Simulation summary

| Formula | Space group | System | measured | Theory | Remark | Result |
|---|---|---|---|---|---|---|
| Ni4MnAg3 | I4/mmm | - | - | WC | - | mean density of states in a window of roughly ±0.2 eV centred on E_F 0.988 states/eV per atom; spin polarization ratio near the Fermi energy -54.80 %; maximum spin magnetic moment on a single atom 3.610 Bohr magnetons |
| CuMnO2 | P-1 | - | ordered moment 3.03 μB (triclinic low-temperature crednerite (C-1 setting), for Mn, 4 K, neutron powder diffraction) | vdW-DF-cx | - | maximum spin magnetic moment on a single atom 3.477 Bohr magnetons |
| ordered SrHf0.5Ti0.5O3 | Amm2 | biaxial ε_∥ = -0.75%, (001) plane | - | LDA | doubtful | hole eff. mass (directional harmonic avg.) 1.336 m₀ |
| YAl3N4 | C2/m | - | - | PBE | - | calculated lowest direct band-gap energy E_dir 2.018 eV |